First-principles data

We ran DFT (PBEsol) on europium rhodium boride (Eu₃Rh₈B₆) (space group Fmmm) and found that its mean linear thermal expansion coefficient at room temperature (full QHA, PBEsol) is 8.1 ×10⁻⁶ K⁻¹ and its PBEsol share of the thermal expansion from γ > 0 modes offset by γ < 0 modes at room temperature is 0.0 %. We ran PBEsol, fully quasi-harmonic on barium zinc tungstate (Ba₂ZnWO₆) (space group Fm3̄m) and found that its mean linear thermal expansion coefficient at room temperature (full QHA, PBEsol) is 12.7 ×10⁻⁶ K⁻¹. When B20 CoSi (space group P213) is calculated with DFT (PBEsol), the mean linear thermal expansion coefficient at room temperature (full QHA, PBEsol) is 9.1 ×10⁻⁶ K⁻¹ and the PBEsol share of the thermal expansion from γ > 0 modes offset by γ < 0 modes at room temperature is 0.0 %. As measured, it has a linear thermal expansion coefficient of 9.8 10⁻⁶/K (300 K, dilatometry). When cubic Laves phase HoAl₂ is calculated with PBEsol, fully quasi-harmonic, the mean linear thermal expansion coefficient at room temperature (full QHA, PBEsol) is 11.9 ×10⁻⁶ K⁻¹.